1T-HfS₂, two-dimensional structure, 2 layers by DFT (LDA) → calculated E_gap 1.0 eV; vs expt.: bulk HfS2 (1T layered, P-3m1): band gap 2.0 eV
ZrMoN2 (P-6m2) by DFT-PBEsol → lattice constant a 2.940 Å, lattice constant c 5.827 Å, crystallographic density Dx 8.193 g cm⁻³, nearest-neighbor distance averaged over all atoms 2.192 Å, min. internuclear distance 2.145 Å
Rb2KNaS6 (Cm) by MACE-MPA-0+D3(BJ) (machine-learned potential) → mean atomic volume 27 Å^3/atom
AlIn₂N₃, (100)-oriented film, about 10 Å thick (on the ordered crystal's own axes), with Sb for the outermost In by HSE06@PBE → calculated direct band gap 2.657 eV
orthorhombic InI (Cmcm, no. 63), (010) face, 12.4 Å film by LDA (VWN) → calculated direct band gap 1.695 eV
α-cristobalite-like CO₂ (P4₁2₁2, no. 92), neutral lithium in an interstitial position (Liᵢ), 24-atom cell by DFT-r2SCAN → total spin magnetic moment of the cell 0.999 μB, maximum local spin moment 0.293 μB
Ta3Nb3W2 (Pmmm) by DFT-r2SCAN → formation energy 0.0 eV per atom
GeSiN2O (P21) by DFT-PBE → lattice constant a 5.411 Å, lattice parameter b 5.029 Å, lattice constant c 5.429 Å, crystallographic density Dx 3.641 g cm⁻³, nearest-neighbor distance averaged over all atoms 1.707 Å, conventional unit cell angle β 116.7 degrees
hexagonal AlRh₃ (P6₃/mmc, no. 194) by BLYP (remark: doubtful: it includes the strain energy of another functional's geometry) → formation energy -0.4 eV per atom
cubic LiNaSe (F4̄3m, no. 216), (110) face, 9.2 Å film by DFT-PBEsol (remark: doubtful: it includes the strain energy of another functional's geometry) → surface formation energy 0.3 J m-2
Li2MnO2 (P-3m1), (0001) surface, 5.2 Å film by DFT-PBEsol → nearest-neighbor distance averaged over all atoms 1.992 Å, film thickness measured between the outermost atomic centers 3.805 Å, min. internuclear distance 1.931 Å
WMoS4 (Pmmn), sheet, 2 layers by r²SCAN+D3(BJ) → directionally averaged hole effective mass (harmonic mean) 0.989 m₀
portlandite CaH₂O₂, two-dimensional structure, 1 layer by DFT (LDA) → calculated direct band gap 4.545 eV
MgZn5O6 (P3m1), neutral O vacancy (site 3 of 6), 36-atom cell, from the pure elements by RPBE (remark: doubtful: it includes the strain energy of another functional's geometry) → defect formation energy 5.1 eV
wurtzite AlP (P63mc), (11-20) surface, 5.8 Å film by HSE06@PBE → calculated direct band gap 2.284 eV; vs expt.: bulk AlP (zincblende, F-43m): smallest direct gap 3.62 eV (298 K)
trigonal VZrHfSe₆ (P3m1, no. 156), two-dimensional structure, 2 layers by PBE+D3(BJ) → nearest-neighbor distance averaged over all atoms 2.681 Å, thickness t measured between outermost atomic centres 24.02 Å, mean interlayer distance 13.27 Å
AlIn3P2Sb2 (Cm) by PET-MAD-S 1.6 (machine-learned potential) → speed of sound (longitudinal, polycrystalline) 4.284 km s⁻¹, aggregate shear-wave velocity VS 2.333 km s⁻¹, Debye characteristic temperature from elastic data 253.2 K
Cd4Hg2SeSTe4 (C2) by DFT-r2SCAN → mean nearest-neighbour (NN) distance of sulfur for a coordination number of 4 2.610 Å, mean nearest-neighbour (NN) distance of selenium for a coordination number of 4 2.712 Å
SnO (Pmn21), sheet, 3 layers by HSE06@PBE → E_vac − E_CBM 3.1 eV; vs expt.: SnO (P4/nmm): electron affinity 3.8 eV (printed film about 4 nm thick, UPS)
rhombohedral PtTe (R3̄m, no. 166), (112̄0) face, 7.9 Å film by vdW-DF-C09 → E_vac − EF 4.9 eV
orthorhombic CuAgS (Pnma, no. 62), (010) face, 4.0 Å film by DFT-r2SCAN → E_vac − E_CBM 2.9 eV
cubic Cu₂O (Pn3̄m, no. 224), magnesium substituting for copper (Mg_Cu), 25% Mg by DFT-r2SCAN (remark: doubtful) → total spin magnetic moment of the cell 0.146 μB, maximum local spin moment 0.010 μB
Janus PtSSe (P3m1, no. 156) by DFT-PBE (remark: doubtful) → electronic DOS in a window of about ±0.2 eV centered on the Fermi energy 0.140 states/eV per atom
6H-ZnS, (101̄0) face, 7.8 Å film by DFT-r2SCAN → ionization potential 5.3 eV; vs expt.: ZnS (phase not stated): ionisation energy 7.5 eV (photothreshold)